Within mBEEF, NaRhSe2 (sodium rhodium selenide) (R3m) is found to have a volume of 20.4 Å³/atom.
Within GGA-PBEsol, Y10PN (P2/m) is found to have a volume of 27.7 Å³/atom.
Within HSE06 hybrid DFT, CuHg2GaTe3S (Cm) (+2.4% biaxial strain in the (001) plane) is found to have a volume of 29.3 Å³/atom.
In experiments on GaPO4 (C2221), the volume is 13.89 Å³/atom (diffraction). GaPO4 (C2221) was studied in GGA-PBEsol, where its volume equals 14.3 Å³/atom.
SrMn2Sb2 (strontium manganese antimonide) (I4/mmm) (at 0.5 GPa) was studied in r2SCAN+rVV10, where its volume equals 25.7 Å³/atom.
the La-Zn-Al compound LaZn3Al (I4mm) was studied in r2SCAN meta-GGA, where its volume equals 19.7 Å³/atom.
Experimentally, unstrained ZnO (P63mc) has a volume of 11.80 Å³/atom (diffraction). Within r2SCAN50, rock-salt ZnO (Fm-3m) (-1% uniaxial strain along [001]) is found to have a volume of 9.3 Å³/atom.
Hf2CAs (R3m) was studied in GGA-PBEsol, where its volume equals 15.5 Å³/atom.
the Ti-Ru-Co-Ga compound TiRuCoGa (F-43m) (at 8 GPa) was studied in BEEF-vdW, where its volume equals 12.9 Å³/atom.
In experiments on SrLiSb (Pnma), the volume is 27.29 Å³/atom (diffraction). SrLiSb (strontium lithium antimonide) (P-6m2) was studied in optB88-vdW, where its volume equals 29.1 Å³/atom.
Within HSE06 hybrid DFT, CdZn2HgSe3Te (Cm) is found to have a volume of 27.6 Å³/atom.
HgGa2Se2 (mercury gallium selenide) (R-3m) was studied in r2SCAN meta-GGA, where its volume equals 27.7 Å³/atom.
Within MACE-MPA-0 (machine-learned potential), Zr5TiO6 (zirconium titanium oxide) (P-6) is found to have a volume of 12.6 Å³/atom.
Within GGA-PBEsol, VPdNi2Ge2 (vanadium palladium nickel germanide) (P4mm) (at 15 GPa) is found to have a volume of 12.2 Å³/atom.
Within MACE-MPA-0 (machine-learned potential), the V-Au compound VAu5 (P4/mmm) (remark: not the ground state) is found to have a volume of 17.3 Å³/atom.
Experimentally, unstrained GaN (P63mc) has a volume of 11.52 Å³/atom (diffraction). GaN (R3m) (-1.6% biaxial strain in the (0001) plane) was studied in GFN1-xTB (tight binding), where its volume equals 12.6 Å³/atom.